| crystal | space group | system | method | result | expt. |
|---|---|---|---|---|---|
| In2Cu | P-3m1, trigonal | - | PBEsol | elastic modulus C33 132.0 GPa; elastic modulus C44 22.97 GPa; polycrystalline Poisson's ratio ν (Hill average) 0.379; isotropic aggregate VP 3.234 km/s; vt (polycrystal) 1.426 km/s; Debye temperature derived from elastic moduli 176.5 K | - |
| ordered In0.5Al0.5N | R-3m, rhombohedral | - | PBEsol | elastic modulus C33 468.6 GPa; elastic modulus C44 121.8 GPa; polycrystalline Poisson's ratio ν (Hill average) 0.238; isotropic aggregate VP 7.651 km/s; vt (polycrystal) 4.487 km/s; Debye temperature derived from elastic moduli 677.9 K | - |
| Ti3Ta3Al2 | R32, rhombohedral | - | PBEsol | elastic modulus C33 196.6 GPa; elastic modulus C44 73.30 GPa; polycrystalline Poisson's ratio ν (Hill average) 0.339; isotropic aggregate VP 4.897 km/s; vt (polycrystal) 2.417 km/s; Debye temperature derived from elastic moduli 316.8 K | - |
| zircon-type LuVO4 | I41/amd | at 3 GPa | PBEsol | elastic modulus C33 335.6 GPa; elastic modulus C44 47.86 GPa; polycrystalline Poisson's ratio ν (Hill average) 0.343; isotropic aggregate VP 6.079 km/s; vt (polycrystal) 2.969 km/s; Debye temperature derived from elastic moduli 428.4 K | - |
| 3R-AgInO2 | - | - | PBEsol | elastic modulus C33 320.8 GPa; elastic modulus C44 11.13 GPa; polycrystalline Poisson's ratio ν (Hill average) 0.383 | - |
| Hf2TaNbC4 | P4/mmm | - | PBEsol | elastic modulus C33 664.0 GPa; elastic modulus C44 187.7 GPa; polycrystalline Poisson's ratio ν (Hill average) 0.201; isotropic aggregate VP 6.890 km/s; vt (polycrystal) 4.214 km/s; Debye temperature derived from elastic moduli 613.0 K | - |
| CaZn2As2 | P-3m1 | - | PBEsol | elastic modulus C33 111.1 GPa; elastic modulus C44 23.79 GPa; polycrystalline Poisson's ratio ν (Hill average) 0.268; isotropic aggregate VP 4.614 km/s; vt (polycrystal) 2.596 km/s; Debye temperature derived from elastic moduli 314.9 K | - |
| alpha-alane (AlH3) | - | - | LDA | elastic modulus C33 129.7 GPa; elastic modulus C44 60.47 GPa; polycrystalline Poisson's ratio ν (Hill average) 0.075; isotropic aggregate VP 8.242 km/s; vt (polycrystal) 5.585 km/s; Debye temperature derived from elastic moduli 915.7 K | - |
| Pb2CdS2Se | P-3m1, trigonal | - | PBEsol | elastic modulus C33 91.36 GPa; elastic modulus C44 33.09 GPa; polycrystalline Poisson's ratio ν (Hill average) 0.329; isotropic aggregate VP 3.595 km/s; vt (polycrystal) 1.816 km/s; Debye temperature derived from elastic moduli 208.9 K | - |
| 4H-ZnS | P63mc, hexagonal | - | PBEsol | elastic modulus C33 144.6 GPa; elastic modulus C44 29.37 GPa; polycrystalline Poisson's ratio ν (Hill average) 0.310; isotropic aggregate VP 5.450 km/s; vt (polycrystal) 2.861 km/s; Debye temperature derived from elastic moduli 355.6 K | ZnS (F-43m): Poisson's ratio = 0.28 (multispectral grade), transverse speed of sound = 2.776 km/s (295 K, Voigt-Reuss-Hill average of measured elastic constants); ZnS (phase not stated): longitudinal speed of sound = 5.47 km/s; ZnS (sphalerite, F-43m): Debye temperature = 341 K (0 K) |
| YTl | R-3m, rhombohedral | - | PBEsol | elastic modulus C33 112.6 GPa; elastic modulus C44 17.79 GPa; polycrystalline Poisson's ratio ν (Hill average) 0.351; isotropic aggregate VP 3.105 km/s; vt (polycrystal) 1.486 km/s; Debye temperature derived from elastic moduli 167.8 K | - |
| TiZr2NbN4 | P-6m2, hexagonal | - | r2SCAN | elastic modulus C33 583.6 GPa; elastic modulus C44 104.1 GPa; polycrystalline Poisson's ratio ν (Hill average) 0.274; isotropic aggregate VP 8.177 km/s; vt (polycrystal) 4.561 km/s; Debye temperature derived from elastic moduli 679.0 K | - |
| rhombohedral Al4C3 | R-3m | - | PBEsol | elastic modulus C33 370.0 GPa; elastic modulus C44 105.3 GPa; polycrystalline Poisson's ratio ν (Hill average) 0.219; isotropic aggregate VP 10.33 km/s; vt (polycrystal) 6.196 km/s; Debye temperature derived from elastic moduli 904.7 K | - |
| GaScIn2N4 | R-3m, rhombohedral | - | PBEsol | elastic modulus C33 383.1 GPa; elastic modulus C44 98.67 GPa; polycrystalline Poisson's ratio ν (Hill average) 0.272; isotropic aggregate VP 6.816 km/s; vt (polycrystal) 3.817 km/s; Debye temperature derived from elastic moduli 561.0 K | - |
| AlB2-type ZrB2 | - | - | PBEsol | elastic modulus C33 453.6 GPa; elastic modulus C44 266.2 GPa; polycrystalline Poisson's ratio ν (Hill average) 0.134; isotropic aggregate VP 9.631 km/s; vt (polycrystal) 6.262 km/s; Debye temperature derived from elastic moduli 946.1 K | C33 = 436.1 GPa (single crystal, 300 K), C44 = 248 GPa (hexagonal), Poisson's ratio = 0.15 (hexagonal), Debye temperature = 585 K |
| AlN | - | under 15 GPa | PBEsol | elastic modulus C33 390.7 GPa; elastic modulus C44 115.1 GPa; polycrystalline Poisson's ratio ν (Hill average) 0.300; isotropic aggregate VP 10.95 km/s; vt (polycrystal) 5.851 km/s; Debye temperature derived from elastic moduli 909.4 K | AlN (P63mc) at ambient pressure: C33 = 389 GPa, C44 = 118 GPa, Poisson's ratio = 0.237 (ceramic), longitudinal speed of sound = 10400 m/s, or 10.4 km/s (single crystal, thickness extensional mode), Debye temperature = 966 K (single crystal, from elastic constants, average of measured single-crystal elastic constants); AlN (wurtzite, P63mc) at ambient pressure: transverse speed of sound = 6333 m/s |